Compound, Space group, System, Functional, Remark, Result, experimental value
Cu2ZnSnS2Se2, C2, -, SevenNet-l3i5 (machine-learned potential), -, minimum optical phonon frequency ω_min at the Γ point (imaginary modes negative) 56.34 cm-1, -
Sr2CN2F2, P-3m1, -, DFT (PBEsol), doubtful, directionally averaged hole effective mass (harmonic mean) 6.091 m0, -
Mg3CdTe4, P-43m, [111] axis strained uniaxially by -1.5%, WC, -, strain-induced change in total energy 1.052 meV/atom; tension-positive uniaxial stress -0.648 GPa, -
BaSn2S3, I4/mmm, -, HSE06 hybrid DFT, -, calculated energy band gap 0.85 eV, -
BiSbOS2, P4/nmm, -, rSCAN, -, directionally averaged hole effective mass (harmonic mean) 0.051 m0, -
NbWTiO9, P3m1, -, DFT (PBEsol), doubtful: the cell isn't fully relaxed, volume per atom 14.3 Å3/atom, -
HgZn2SSe2, Imm2, -, PBE0, -, calculated min. direct gap 2.034 eV, -
Rb2KAlF6, P-3m1, -, HSE06 hybrid DFT, -, calculated min. direct gap 7.381 eV, -
Y4Ru3Pd, P4/mmm, -, rMS-RPBEl, -, volume per atom 20.1 Å3/atom, -
Ga2Al2NP3, C2, -, HSE06 hybrid DFT, -, electron band mass 0.24 m0, -
Sc4PS4, I4/m, -, SevenNet-0 (machine-learned potential), -, elastic modulus C44 30.38 GPa; VRH Poisson's ratio 0.283; longitudinal acoustic velocity (polycrystalline average) 6.233 km/s; transverse wave speed cT in a polycrystalline solid 3.429 km/s; Debye temperature from elastic constants 419.4 K, -
CaLa2Cu, P4mm, -, DFT (PBEsol), -, "elastic modulus C13 19.89 GPa; elastic modulus C33 41.68 GPa; elastic modulus C44 21.76 GPa; direction-averaged ωp 3.510 eV; bare in-plane plasma frequency ωp,ab 3.665 eV; ħω_p,c 3.176 eV", -
La3Cd, Pm-3m, -, PET-MAD-S 1.6 (machine-learned potential), -, E_form -0.19 eV per atom, -
Nb6RhAu, Pm-3, -, PET-OMAD-S (machine-learned potential), -, polycrystalline shear modulus in the Voigt-Reuss-Hill approximation 67.56 GPa; E_VRH 180.3 GPa; highest zone-center phonon frequency of the computed cell 250.1 cm-1; ΔH_mix relative to Nb3Rh (Pm-3n) and Nb3Au (Pm-3n) 6.340 meV/atom; VRH Poisson's ratio 0.335; longitudinal acoustic velocity (polycrystalline average) 5.097 km/s, -
Y3GaO6, Cmc21, at 12 GPa, HSE06 hybrid DFT, -, length of lattice vector a 8.616 Å; unit cell dimension b 10.80 Å; cell parameter along the c axis 5.295 Å; volumetric mass density 5.830 g/cm³; mean nearest-neighbour (NN) spacing 1.994 Å; min. Ga–1NN distance 1.802 Å, "Y3GaO6 (Cmc21): a = 8.843, b = 11.098, c = 5.398 Å (powder, 295 K, X-ray diffraction, on the paper's own axes)"
WAg8, I4/mmm, -, r2SCAN meta-GGA, without LO-TO splitting, highest Γ-point phonon frequency 155 cm-1, -
Cd2SiS4, I-42m, -, r2SCAN meta-GGA, -, static relative permittivity 8.6, -
B4N3As, P3m1, "+2.4% biaxial strain parallel to (0001), zero out-of-plane strain", v2-sregTM, -, "near-Fermi-level density of states (DOS, window half-width ≈ 0.2 eV) 0.123 states/eV per atom", -
ZrSn2S5Se, P3m1, +1.6% biaxial strain in the (0001) plane, sX-LDA, -, calculated min. direct gap 1.777 eV; strain-induced change in total energy 5.588 meV/atom; half-trace of the in-plane stress tensor (compression negative) 2.480 GPa, -
Ga2GeSe, I-42d, external pressure of 8 GPa, HSE06 hybrid DFT, without LO-TO splitting, highest Γ-point phonon frequency 331 cm-1, -
GaAl3P3N, Pmm2, -, HSE06 hybrid DFT, doubtful: it includes the strain energy of another functional's geometry, E_form -0.67 eV per atom, -
Mn4BC, I422, -, DFT (PBEsol), -, "near-Fermi-level density of states (DOS, window half-width ≈ 0.4 eV) 1.133 states/eV per atom; highest zone-center phonon frequency of the computed cell 643.2 cm-1", -
Nb2Co3Pd, C2, -, DFT (PBEsol), -, volumetric mass density 9.774 g/cm³; mean nearest-neighbour (NN) spacing 2.589 Å; length of lattice vector a 4.526 Å; unit cell dimension b 8.101 Å; cell parameter along the c axis 4.519 Å; β (conventional cell) 105.9 degrees, -
AuSnBi, F-43m, -, DFT-LDA, doubtful, "near-Fermi-level density of states (DOS, window half-width ≈ 0.2 eV) 0.366 states/eV per atom", -
Mg3BN3, P63/m, external pressure of 12 GPa, PET-OMAD-S (machine-learned potential), -, volume per atom 9.4 Å3/atom, Mg3BN3 (P63/mmc) at ambient pressure: volume = 12.46 Å³/atom (diffraction)
CaF2, P42/mnm, -, DFT (PBEsol), -, elastic modulus C33 140.4 GPa; elastic modulus C44 25.32 GPa; VRH Poisson's ratio 0.351, "CaF2 (fluorite, Fm-3m): Poisson's ratio = 0.29 (isotropic polycrystal average)"
MgAuPtAl, F-43m, fixed MgRhPtAl cell, rVV10, -, "near-Fermi-level density of states (DOS, window half-width ≈ 0.2 eV) 0.275 states/eV per atom; mean Fermi speed 11.72 10⁵ m/s", -
CdSe, R3m, [1-100] axis strained uniaxially by -2%, HSE06 hybrid DFT, -, length of lattice vector a 4.293 Å; cell parameter along the c axis 53.40 Å; volumetric mass density 5.514 g/cm³; mean nearest-neighbour (NN) spacing 2.649 Å; min. Se–1NN distance 2.648 Å; d_max from Se to its first coordination shell 2.662 Å, "unstrained CdSe (wurtzite, P63mc): density = 5.6738 g/cm³ (298 K, X-ray density)"
GaAl3P2Bi2, R3m, -, SG4, without LO-TO splitting, highest Γ-point phonon frequency 417 cm-1, -
Ta2Ru2PtCo3, C2/m, -, PET-OMat-S (machine-learned potential), -, volume per atom 13.8 Å3/atom, -
TaVSn, Imma, -, r²SCAN+SOC, -, volume per atom 17.4 Å3/atom, -
VGe2W3, P4/mmm, -, AM05, -, "near-Fermi-level density of states (DOS, window half-width ≈ 0.2 eV) 0.630 states/eV per atom", -